DFT results

MACE-MPA-0 (machine-learned potential) gives TiZrSi2O8 (space group I-4) a mean atomic volume of 9.7 Å^3/atom.
DFT (PBE) gives the neutral lithium interstitial in cubic perovskite strontium stannate (supercell size: 40 atoms) a largest displacement of a host atom of 0.381 Å.
When Ta2O5 (phase not stated) is measured, the formation enthalpy is -486 kcal/mol, or -3.011 eV/atom (298 K). DFT (PBEsol) predicts that Ta2O5 (tantala) (space group Cmmm, #65) (remark: doubtful: it includes the strain energy of another functional's geometry) has a ΔE_f of -2.84 eV/atom.
r2SCAN+SOC predicts that a (010) film of W2GeSi3 (about 12 Å thick ({110} on the underlying tetragonal axes)) has a DOS near E_F (about ±0.2 eV) of 0.495 states/eV per atom.
DFT (PBEsol) predicts that Hf2ZrIn3C6 (hafnium zirconium indium carbide) (space group P2/m, #10) has a mean atomic volume of 13.0 Å^3/atom.
In the lab, bulk Zr0.5Ti0.5O2 (alloy, Pbcn) shows a band gap of 3.65 eV (diffuse reflectance at room temperature). DFT (PBEsol) gives the (100) ordered Zr0.5Ti0.5O2 surface (space group Pmma, #51) (d_slab = 5.8 Å) a computed E_g^dir of 2.599 eV.
DFT (PBE) gives molybdenum on the tungsten site in tetragonal tungsten disilicide (space group I4/mmm, #139) (substituted fraction x = 1/9) a unit-cell edge length a of 3.228 Å, a lattice parameter c of 7.867 Å, an average bond length at the dopant site (10 nearest neighbors) of 2.626 Å and a lattice volume change on a per-atom basis of -0.072 %.
Experiment gives CdTe (F-43m) a bulk modulus of 42 GPa (zincblende). PET-OMAD-S (machine-learned potential) predicts that zinc-blende cadmium telluride (space group F-43m, #216) has a bulk modulus B_0 of 41 GPa.
DFT (PBE) gives a (10-10) slab of Ni (nickel) (~9 Å thick, outermost Ni replaced by Pt) a work function of 5.46 eV.
HSE06@PBE gives CaIn2P2 (calcium indium phosphide) (space group P6_3/mmc, #194) a computed E_g^dir of 1.367 eV.
PET-OMAD-S (machine-learned potential) gives the (11-20) Hg2Cd2SeTe3 surface (space group R3m, #160) (d_slab = 6.9 Å) a γ_surf of 0.22 J/m2.
When the (111) surface of Cu2O (Pn-3m) is measured, the ionisation energy is 5.78 eV ((111) face, 90 K, 6 eV laser photoemission). DFT (PBEsol) gives the (111) cuprite copper(I) oxide surface (d_slab = 10.0 Å) a valence band maximum below the vacuum level of 5.04 eV.
When CaFe2As2 (122-type iron arsenide, I4/mmm) is measured, the work function is 2.7 eV ((001) face, photoemission spectroscopy). DFT (PBEsol) gives the (101) collapsed tetragonal Ca122 surface (space group I4/mmm, #139) (d_slab = 7.3 Å) (remark: doubtful) a work function of 4.64 eV.
PBE+D3(BJ) predicts that a sheet of Bi2OS2 (space group P4/nmm) (1 layer) has a mean nearest-neighbour (NN) spacing of 2.501 Å, a vertical distance between the top and bottom atoms of 11.03 Å and a unit-cell edge length a of 3.940 Å.
DFT (PBEsol) predicts that Al3In2As4Sb (space group R3m, #160) (remark: doubtful: the gap is so narrow that the bands may be inverted) has a CBM effective mass of 0.04 mₑ.
DFT (PBE) predicts that phosphorus on the sulfur site in a sheet of WSSe (substituted fraction x = 1/12) has a computed largest energy gap near the Fermi level of 1.346 eV and a computed energy separation between the highest filled and lowest empty states of 0.134 eV.
PBE+D3(BJ) gives bismuth on the molybdenum site (next to 6 S) in MoSSe (space group P-6m2, #187) (substituted fraction x = 1/8) a unit-cell edge length a of 3.324 Å, a lattice parameter c of 12.17 Å, an average bond length at the dopant site (6 nearest neighbors) of 2.643 Å and a lattice volume change on a per-atom basis of 5.257 %.
MS2 predicts that 4H hexagonal elemental silver has a DOS near E_F (about ±0.2 eV) of 0.269 states/eV per atom and a mean Fermi speed of 13.66 10⁵ m/s.
PBE+D3(BJ) predicts that a 2D sheet of MoWSe2Te2 (space group Pm, #6) (2-layer stack) has a cleavage energy E_cl of 0.56 J/m2.
MACE-MPA-0+D3(BJ) (machine-learned potential) gives a 2D sheet of 1T-tin(IV) selenide (space group P-3m1, #164) (2-layer stack) a cleavage energy E_cl of 0.39 J/m2.
DFT (LDA) gives a neutral vacancy on the antimony sublattice in CaMn2Sb2 (calcium manganese antimonide) (space group P-3m1, #164) (-2.4% biaxial strain in the (0001) plane of the ordered structure, 30-atom supercell) (remark: doubtful) a DOS near E_F (about ±0.4 eV) of 0.510 states/eV per atom and an electron spin polarization in an energy window around E_F of 2.12 %.
PET-OMAD-S+D3(BJ) (machine-learned potential) predicts that a neutral Al interstitial in InAlS3 (space group R3c) (30-atom cell, from the pure elements) has an E_f of 1.03 eV.
optB86b-vdW gives the (010) surface of PdNiGe2 (space group Pmn21) (11.2 Å film) (remark: doubtful: it includes the strain energy of another functional's geometry) a γ_surf of 1.67 J/m2.
WC predicts that the Mg-Cu-Ag compound MgCuAg (space group Imma, #74) has a DOS near E_F (about ±0.4 eV) of 0.380 states/eV per atom.
DFT (PBEsol) gives YSc2In3N6 (yttrium scandium indium nitride) (space group C2/m, #12) (remark: doubtful) a CBM effective mass of 0.21 mₑ.
MACE-MPA-0 (machine-learned potential) predicts that Fe3Co2Al (space group P4/mmm) has a G_VRH of 76.70 GPa, a Young's modulus E in the Hill approximation of 199.2 GPa, a C11 of 218.1 GPa, a C12 of 139.0 GPa, a C13 of 144.9 GPa and a C33 of 193.8 GPa.
DFT (PBEsol) predicts that a (110)-oriented surface of osbornite (titanium mononitride) (d_slab = 5.9 Å) has a Fermi-level density of states of 0.464 states/eV per atom.
PBE+rVV10L predicts that a 2D sheet of Fe2PBr (space group P4mm, #99) (1L) (remark: doubtful) has a work function of 5.51 eV.
DFT (r2SCAN) gives a (11-20)-oriented surface of HfNb2VC4 (hafnium niobium vanadium carbide) (space group R3m, #160) (d_slab = 4.7 Å) a γ_surf of 3.41 J/m2.
DFT (PBEsol) gives the (10-10) ordered Sc0.5Al0.5N surface (space group R-3m, #166) (d_slab = 3.5 Å) an electron affinity χ of 2.76 eV.
DFT (PBEsol) predicts that Ti3N2 (titanium nitride) (space group R-3c, #167) has a ΔE_f of -1.62 eV/atom.
PET-OMat-S (machine-learned potential) predicts that SnTiZr2N4Cl4 (space group Fmm2, #42) (remark: doubtful: it includes the strain energy of another functional's geometry) has a ΔE_f of -1.41 eV/atom.